DFT results

AuCaH (P4/nmm, #129)
functional: DFT-HSE06
magnetic moment: 0.00 μB per atom

ThRu3Si2 (P6/mmm), wavelength: 633, thickness: 10
functional: PBE, from the optical spectrum
plasma energy of the free electrons: 4.73 eV

Au$_{4}$Ca$_{2}$Ba (Immm, #71)
functional: DFT-PBE
formation energy: -0.79 eV per atom

Pr$_{4}$O$_{4}$TeSe (P4/mmm, #123)
functional: DFT-r2SCAN
remark: 4f moments left out
magnetic moment: 0.00 μB per atom

ZrCl$_{4}$ (Fdd2, #43)
functional: r2SCAN+D4
volume: 26.1 Å³ per atom
experiment: ZrCl4 (P2/c): volume = 27.82 Å³/atom (diffraction)

ScMg$_{2}$SbO$_{6}$ (R3, #146)
functional: DFT-r2SCAN
change of the mean refractive index with pressure: -0.67 10⁻³ per GPa
largest stress-optic coefficient: 4.68 per TPa
largest acousto-optic figure of merit for longitudinal sound: 0.63 10⁻¹⁵ s³/kg
largest Brillouin figure n⁷p²/ρv: 10.4 10⁻⁹ m² s/kg

HfMgF$_{6}$ (R$\bar{3}$, #148)
functional: HSE06, on the structure from r2SCAN, of the electrons alone, at long wavelengths
refractive index in HSE06: 1.386
birefringence in HSE06: 0.001

WZ InP
functional: DFT-HSE06
magnetic moment: 0.00 μB per atom

SnSrSe$_{2}$ (Pm, #6)
functional: r2SCAN+rVV10
magnetic moment: 0.00 μB per atom

OsMg$_{2}$H$_{6}$ (R$\bar{3}$, #148)
functional: G0W0@r2SCAN (with r2SCAN's spin-orbit coupling added)
calculated least direct gap by G0W0 with spin-orbit coupling: 4.96 eV
calculated excess of the least direct gap over the band gap by G0W0 with spin-orbit coupling: 0.02 eV

Zn$_{5}$Li$_{6}$Si$_{2}$ (R3m, #160)
functional: r2SCAN+rVV10
volume: 13.4 Å³ per atom

Mo$_{2}$VSiC (Cmcm, #63)
functional: DFT-r2SCAN
formation energy: -0.37 eV per atom

Ag3O (P6322)
functional: DFT-r2SCAN
formation energy: -0.04 eV per atom

BeO (P42/mnm), temperature: 300, bands: hse06, carriers: holes, doping: 19
functional: perturbation theory (r2SCAN)
electronic permittivity, as AMSET was given it: 2.9

CaBN (Pnma, #62)
functional: DFT-r2SCAN
formation energy: -0.81 eV per atom

NbLiTe$_{2}$ (P$\bar{3}$m1, #164)
functional: DFT-r2SCAN
density: 6.11 g/cm³
energy above competing phases: 124 meV/atom
cohesive energy: 3.81 eV/atom
states at Fermi level: 0.41 per eV per atom

Cs8Ta7SbF48 (R-3)
functional: DFT-r2SCAN
electronic permittivity: 2.04
lowest optical vibration at Γ: 15 cm⁻¹
highest vibration at Γ, with the longitudinal shift: 686 cm⁻¹

BeNaP (P6$_{3}$/mmc, #194)
functional: r2SCAN+rVV10
static dielectric constant: 10.1

CdAgBr$_{3}$ (R3c, #161)
functional: DFT-PBEsol
density: 5.72 g/cm³

PtCsBr$_{3}$ (C2/m, #12)
functional: the Bethe-Salpeter equation (on r2SCAN's bands)
binding energy of the lowest singlet exciton by the Bethe-Salpeter equation: 1.476 eV
height of the first bright exciton above the lowest singlet: 1394 meV
height of the lowest singlet exciton above the lowest triplet: 505.2 meV

CuCa$_{2}$H$_{6}$ (I4/mmm, #139)
functional: isotropic Eliashberg theory in r2SCAN
superconducting temperature by isotropic Eliashberg theory: 13.2 K

Bi$_{2}$O$_{2}$S (Pnnm, #58)
functional: r2SCAN+rVV10
electron effective mass: 0.22 electron masses

Pt$_{3}$Ba$_{8}$ (R$\bar{3}$, #148)
functional: r2SCAN, for the best-conducting or the mean polarisation
energy of the lowest plasmon for the best-conducting or the mean polarisation: 7.61 eV

Ca2MnZnSb2F2 (P-4m2)
functional: DFT-HSE06
calculated least direct gap: 1.82 eV

RbTaS3 (P63mc, No. 186)
functional: r2SCAN+rVV10
hole mass in the heaviest direction: 1.35 mₑ
holes' distance to the next band at their edge: 0.66 eV
electrons' least distance to the next band, among the states near their edge: 1.47 eV
least vertical distance from the holes' band to the next, near its edge: 0.51 eV

ThO2 (Fm-3m)
functional: r2SCAN+rVV10
formation energy: -4.25 eV per atom
experiment: formation enthalpy = -293 kcal/mol (fluorite, 298 K)

CsNaTiSe3 (Cmcm)
functional: r2SCAN+rVV10
volume: 29.8 Å³ per atom

W$_{2}$LiNaN$_{2}$F$_{8}$ (P1, #1)
functional: DFT-PBE
formation energy: -2.24 eV per atom

Li9Cu5Si5 (I-4), wavelength: 532, thickness: 10
functional: PBEsol, from the optical spectrum
plasma energy of the free electrons: 6.14 eV

KAlSi (P4/nmm)
functional: DFT-r2SCAN
magnetic moment: 0.00 μB per atom

Ca$_{2}$BaSi (I4/mcm, #140)
functional: DFT-r2SCAN
magnetic moment: 0.00 μB per atom

Al$_{4}$Ni$_{3}$Mo (Im$\bar{3}$m, #229)
functional: a learned potential, Reuss's bound at 300 K, on a structure that the potential relaxed and DFT didn't
Reuss bulk modulus at 300 K by a learned potential: 155.7 GPa